Simulation summary

HSE06+D3(BJ) predicts that triclinic C₁₂H₁₆Cl₂AuN₄O₂ (P1̄) (pressurized to 2 GPa) has a volume of 9.0 Å³ per atom.
PBEsol predicts that trigonal PbGe₁₄Si (P3m1) (pressurized to 1 GPa) has a volume of 23.4 Å³ per atom.
N12 predicts that Nb2ZnAl3 (R-3m) has a volume of 15.0 Å³ per atom.
PBEsol predicts that monoclinic ordered Sc₀.₅Al₀.₅N (Cm) has a volume of 9.9 Å³ per atom.
r²SCAN predicts that Ni3Co2 (C2/c) has a volume of 10.6 Å³ per atom.
HSE06 predicts that Ag2ZnSnS4 (I-42m) (at 3 GPa) has a volume of 22.1 Å³ per atom.
r²SCAN predicts that cubic Mn₂FeGa (remark: doubtful) has a volume of 12.6 Å³ per atom.
bond-order (force field) gives monoclinic ordered Cd₀.₆Zn₀.₄Te (Cm) (-0.8% (100) biaxial strain) a volume of 30.9 Å³ per atom.
PBEsol gives triclinic Tl₂GeSe₃ (P1̄) (-0.75% (001) biaxial strain) a volume of 27.9 Å³ per atom.
HSE06+D3(BJ) predicts that monoclinic C₁₀H₆B₂F₄N₄ (C2/m) has a volume of 10.6 Å³ per atom. As measured, it has a volume of 11.02 Å³/atom (295 K, diffraction).
SevenNet-l3i5 (machine-learned potential) predicts that monoclinic MgAgZn₂Se₄ (C2) has a volume of 25.2 Å³ per atom.
r²SCAN gives monoclinic ordered Mg₀.₅Zn₀.₅S₀.₅Se₀.₅ (P2/m) (pressurized to 9 GPa) a volume of 16.6 Å³ per atom.
SevenNet-l3i5 (machine-learned potential) gives hexagonal Zr₆IrSe₂ (P6̄2m) a volume of 20.3 Å³ per atom.
mBEEF gives V2Cu5Pd (P-4m2) a volume of 12.3 Å³ per atom.
HSE06+D3(BJ) predicts that wurtzite HgS (P6₃mc) has a volume of 25.1 Å³ per atom. In experiments on HgS (F-43m), the volume is 25.05 Å³/atom (diffraction).
SevenNet-l3i5 (machine-learned potential) predicts that PbNb6Se16 (Amm2) has a volume of 27.1 Å³ per atom.
r²SCAN+D3(BJ) predicts that orthorhombic C₆H₃I₃ (P2₁2₁2₁) (pressurized to 1.5 GPa) has a volume of 16.7 Å³ per atom. When C6H3I3 (P212121) at ambient pressure is measured, the volume is 18.62 Å³/atom (161 K, diffraction).
rVV10 predicts that triclinic C₁₂H₁₄MnN₄O₁₄ (P1̄) (pressurized to 1.5 GPa) (remark: doubtful) has a volume of 8.8 Å³ per atom. When C12H14MnN4O14 (P-1) at ambient pressure is measured, the volume is 9.99 Å³/atom (297 K, diffraction).
r²SCAN+D3(BJ)-ATM predicts that monoclinic C₄H₂N₄S₄ (C2/c) (pressurized to 6 GPa) has a volume of 11.5 Å³ per atom. When C4H2N4S4 (C2/c) at ambient pressure is measured, the volume is 15.05 Å³/atom (291 K, diffraction).
HSE06 gives orthorhombic Zr₂TiCo₂Si₃ (Cmc2₁) a volume of 14.6 Å³ per atom.
r²SCAN gives monoclinic Hf₂Ag₂ZnF₁₄ (C2/m) (pressurized to 5 GPa) a volume of 12.8 Å³ per atom.
MACE-MPA-0 (machine-learned potential) gives orthorhombic In₃Se₂S (Immm) a volume of 25.3 Å³ per atom.
HSE06+D3 gives cubic Xe (Fm3̄m) a volume of 71.6 Å³ per atom.
SevenNet-l3i5 (machine-learned potential) gives monoclinic Fe₂Pt₃Ni₇ (C2/m) a volume of 12.2 Å³ per atom.
SevenNet-l3i5 (machine-learned potential) gives trigonal ordered PbSe₀.₈Te₀.₂ (P3m1) a volume of 38.6 Å³ per atom.
PBEsol gives ScHfNi4Si2 (Amm2) a volume of 13.3 Å³ per atom.
PBEsol predicts that Cr2AuSe4 (Fd-3m) (spins parallel) has a volume of 20.5 Å³ per atom.
PBEsol gives tetragonal NiCu₃Al (I4mm) (pressurized to 7.5 GPa) a volume of 11.2 Å³ per atom.
MACE-MPA-0 (machine-learned potential) predicts that hexagonal BaHOBr (P6₃mc) has a volume of 24.6 Å³ per atom.
PBEsol gives Pd2AgCu2In (P-6m2) a volume of 14.8 Å³ per atom.
optB88-vdW predicts that Sb2InSn (P4/mmm) (-2% biaxial strain in the (001) plane) has a volume of 29.4 Å³ per atom.
HSE06 gives orthorhombic CsRb₂CdF₅ (Immm) (-0.75% (100) biaxial strain) a volume of 21.3 Å³ per atom.